Compound; Symmetry; System; Method; Remark; Result; observed
In8N7P; Cm; -; GGA-PBE; -; average distance from the P site to its 4 nearest neighbors 2.462 Å; -
TlVOF3; P21; -; PBE+U; -; V/N 16.0 A^3/atom; -
VNbC2; Imma; -; WC; doubtful: it includes the strain energy of another functional's geometry; ΔH_f -0.53 eV/atom; -
WRuC; R3m; -; PET-MAD-S 1.6 (machine-learned potential); -; bulk modulus K 324 GPa; -
CsCl-type TiRu; -; +1% uniaxial strain along [001]; SevenNet-l3i5 (machine-learned potential); -; frequency of the lowest Γ-point optical mode (negative values denote imaginary frequencies) 148.6 cm^-1; -
CaBeTiPb2; P4/nmm; -; LDA (VWN); -; calculated electronic band gap 0.00 eV; -
Zr4S2Se3Te3; P3m1; -; LDA; -; ΔH_f -1.17 eV/atom; -
Pt3NiGe2Si2; Pm; -1.2% biaxial strain in the (001) plane; PET-OMat-S (machine-learned potential); -; "energy relative to the unstrained structure 3.205 meV per atom; average in-plane normal stress (+ tensile, − compressive) -2.790 GPa"; -
Pb2ZrSnO6; Fm-3m; -; r²SCAN; -; ΔH_f -2.13 eV/atom; -
Hf3Ru3BiAs2; P3; +1.5% biaxial strain in the (0001) plane; GGA-PBEsol; -; "electronic DOS in a window of about ±0.2 eV centered on the Fermi energy 0.554 states/eV per atom; energy relative to the unstrained structure 6.498 meV per atom; average in-plane normal stress (+ tensile, − compressive) 3.755 GPa"; -
HfSnO4; I41/a; -; GGA-PBEsol; doubtful: it includes the strain energy of another functional's geometry; ΔE relative to P-4m2 -21.08 meV per atom; -
Pb2ZrRuO6; R3m; -; GGA-PBEsol; -; V/N 13.2 A^3/atom; -
HgZnBr4; -; sheet; HSE; -; calculated minimum direct band gap 3.187 eV; -
Ta2Ti2CN3; Pmm2; -; PET-MAD-S 1.6 (machine-learned potential); -; frequency of the lowest Γ-point optical mode (negative values denote imaginary frequencies) 90.18 cm^-1; -
B2 NiAl; -; -; LDA; -; V/N 11.4 A^3/atom; volume = 11.96 Å³/atom (diffraction)
ordered In0.5Ga1.5O3; R3; -2.4% biaxial strain in the (0001) plane; GW (G₀W₀@PBE); -; calculated minimum direct band gap 4.129 eV; In0.5Ga1.5O3 (alloy, monoclinic beta-Ga2O3 type (dominant), C2/m): band gap = 4.55 eV (film)
VSi3C4; P3m1; on the lattice of ZrSi3C4; r²SCAN; -; net magnetization 0.12 Bohr magnetons per atom; -
ordered Cd0.8Hg0.2S; I-4m2; +3% shear strain between [100] and [001]; GGA-PBE; -; "hole effective mass (harmonic mean over directions) 0.258 mₑ; energy relative to the unstrained structure 1.875 meV per atom; tangential stress 0.759 GPa"; -
GaBO2S; Ima2; -; GGA-PBEsol; -; longest B–X distance (X = first-shell neighbor) 1.410 Å; -
InCuGa2O4; P-6m2; +2.25% shear strain between [0001] and [11-20]; r²SCAN; -; "energy relative to the unstrained structure 0.775 meV per atom; tangential stress 0.926 GPa"; -
Ni3Sn4; C2/m; -1.5% uniaxial strain along [001]; MACE-MPA-0 (machine-learned potential); -; V/N 18.2 A^3/atom; unstrained Ni3Sn4 (C2/m): volume = 17.86 Å³/atom (diffraction)
Ag2CuSn; Pmm2; -; PW91; -; ΔH_f 0.07 eV/atom; -
SnPt2S3Se3; P3m1; -; rev-vdW-DF2; -; V/N 21.1 A^3/atom; -
Ti2TaWN4; P3m1; +3% biaxial strain in the (0001) plane; MACE-MPA-0 (machine-learned potential); -; "energy relative to the unstrained structure 35.59 meV per atom; average in-plane normal stress (+ tensile, − compressive) 17.76 GPa"; -
ordered WGe0.2Si1.8; Fmm2; -3% biaxial strain in the (001) plane; GGA-PBE; -; "lattice constant a 4.449 Å; length of lattice vector b 22.24 Å; cell parameter along the c axis 8.008 Å; mass density 10.43 g/cm3; average nearest-neighbor distance 2.576 Å; minimum first-shell coordination distance d_min of Si 2.564 Å"; -
BaSrNi4O8; Pmmn; -; PBE+U; -; maximum spin magnetic moment on a single atom 1.290 Bohr magnetons; -
MnFeCoNi; Pmm2; -1.6% biaxial strain in the (001) plane; GGA-PBEsol; -; "electronic DOS in a window of about ±0.2 eV centered on the Fermi energy 1.186 states/eV per atom; mean Fermi speed 2.286 10⁵ m/s; spin polarisation of the electronic states near the Fermi level 29.48 %; maximum spin magnetic moment on a single atom 2.067 Bohr magnetons; average in-plane normal stress (+ tensile, − compressive) -9.373 GPa"; -
InGa2AlO6; R3; -1.5% uniaxial strain along [0001]; LDA; -; calculated electronic band gap 2.63 eV; -
ordered Sc0.5In0.5N; R-3m; -2% biaxial strain in the (10-10) plane; GGA-PBEsol; -; V/N 11.7 A^3/atom; -
SrTiO3; P4/mbm; -; r2SCAN0; -; calculated minimum direct band gap 4.518 eV; SrTiO3 (cubic perovskite): smallest direct gap = 3.75 eV (Γ-Γ)
Al2NP; R3m; -; GGA-PBEsol; -; ΔH_f -0.70 eV/atom; -
Ti3InO6; R3; -; GGA-PBEsol; -; ΔH_f -2.59 eV/atom; -